r²SCAN+rVV10 run on TaW₃S₅Te₃ (Pm, no. 6), P_S defect (site 2 of 5), 1 out of 10 finished: lattice constant a = 5.749 Å, lattice constant b = 3.339 Å, lattice constant c = 13.31 Å, mean distance from the doped site to its 3 nearest neighbours = 2.418 Å, change in volume per atom = 0.332 %
PBEsol run on Ca₄PbO₅ (I4, no. 79) finished: lattice constant a = 7.691 Å, lattice constant c = 4.879 Å, density = 5.150 g/cm³, mean distance to the nearest neighbour = 2.339 Å, mean distance from Pb to its 6 nearest neighbours = 2.525 Å
r2SCAN run on Fe2TlS2 (I4/mmm), Mn substituting for Fe, 1 in 10 finished: lattice constant a = 3.660 Å, lattice constant c = 13.05 Å, mean distance from the doped site to its 4 nearest neighbours = 2.157 Å, change in volume per atom = 0.459 %
r2SCAN run on BeHg3Se2Te2 (Pmm2) finished: lattice constant a = 4.267 Å, lattice constant b = 4.319 Å, lattice constant c = 12.59 Å
r2SCAN run on NaBi₂TaO₆ (R3, no. 146), Mo_Ta defect, 1 out of 4 finished: lattice constant a = 5.817 Å, lattice constant c = 14.68 Å, mean distance from the doped site to its 6 nearest neighbours = 2.008 Å, change in volume per atom = 0.544 %
r2SCAN run on Ga₅Al₃N₄P₄ (R3m, no. 160) finished: lattice constant a = 3.509 Å, lattice constant c = 69.54 Å
rVV10 run on BiInS₃ (Cm, no. 8) finished: lattice constant a = 6.889 Å, lattice constant b = 3.981 Å, lattice constant c = 9.380 Å, density = 5.593 g/cm³, mean distance to the nearest neighbour = 2.707 Å, mean distance from S to its 3 nearest neighbours = 2.737 Å
r2SCAN run on CuBSe₂ (Pna2₁, no. 33), Te_Se defect (site 1 of 2), 1 out of 16 finished: lattice constant a = 6.157 Å, lattice constant b = 7.428 Å, lattice constant c = 6.027 Å, mean distance from the doped site to its 4 nearest neighbours = 2.368 Å, change in volume per atom = 1.598 %
r2SCAN run on HfAlC₂ (P4/mmm, no. 123), Sn_Al defect, 1 out of 8 finished: lattice constant a = 3.211 Å, lattice constant c = 4.503 Å, mean distance from the doped site to its 6 nearest neighbours = 2.337 Å, change in volume per atom = 1.770 %
r2SCAN run on Bi₃Se₃O (P6₃/m, no. 176) finished: lattice constant a = 8.693 Å, lattice constant c = 6.109 Å
HSE06 run on Y₆MoO₁₂ (R3̄, no. 148) finished: lattice constant a = 9.727 Å, lattice constant c = 9.310 Å
r2SCAN run on CeNiGa (P6̄2m, no. 189) finished: lattice constant a = 6.841 Å, lattice constant c = 3.977 Å; vs experiment: a = 6.951, c = 3.979 Å
r2SCAN run on Ir₅In₃ (Cmmm, no. 65), Zn_In defect (next to 2 In and 10 Ir), 16.7% Zn doping finished: lattice constant a = 7.413 Å, lattice constant b = 8.310 Å, lattice constant c = 4.104 Å, mean distance from the doped site to its 12 nearest neighbours = 2.778 Å, change in volume per atom = -2.040 %
r2SCAN run on Rh₃Mg₂Ga (P4/mmm, no. 123) finished: lattice constant a = 3.046 Å, lattice constant c = 9.229 Å, density = 8.281 g/cm³, mean distance to the nearest neighbour = 2.621 Å, mean distance from Ga to its 8 nearest neighbours = 2.584 Å
r2SCAN run on Mg₂Cd₂Se₃Te (C2, no. 5), Sb_Se defect (site 2 of 2), 1 out of 12 finished: lattice constant a = 13.96 Å, lattice constant b = 6.136 Å, lattice constant c = 6.139 Å, mean distance from the doped site to its 4 nearest neighbours = 2.790 Å, change in volume per atom = 1.438 %
r2SCAN run on Sc₄PSe₂S (P2/m, no. 10), Te_S defect, 1 out of 4 finished: lattice constant a = 6.616 Å, lattice constant b = 3.805 Å, lattice constant c = 6.673 Å, mean distance from the doped site to its 6 nearest neighbours = 2.839 Å, change in volume per atom = 2.598 %